ThPb (I41/amd): theory against experiment

Volume: lab: 29.15 Å³/atom (diffraction) | calculated: r²SCAN+rVV10 30.23 Å³/atom; PBEsol+SOC 29.31 Å³/atom; r²SCAN+SOC 30.7 Å³/atom; PET-OMat-S (machine-learned potential) 30.9 Å³/atom; BLYP 33.32 Å³/atom; PBEsol 29.39 Å³/atom; PET-MAD-S 1.6 (machine-learned potential) 30.41 Å³/atom; r2SCAN 30.78 Å³/atom
Density: lab: 12.51 g/cm³ (tetragonal, related to α-ThSi2, X-ray density, X-ray powder diffraction) | calculated: r2SCAN 11.85 g/cm³; r²SCAN+rVV10 12.06 g/cm³
Lattice constant a: lab: 4.545 Å (diffraction) | calculated: r2SCAN 4.683 Å
Lattice constant c: lab: 11.288 Å (diffraction) | calculated: r2SCAN 11.22 Å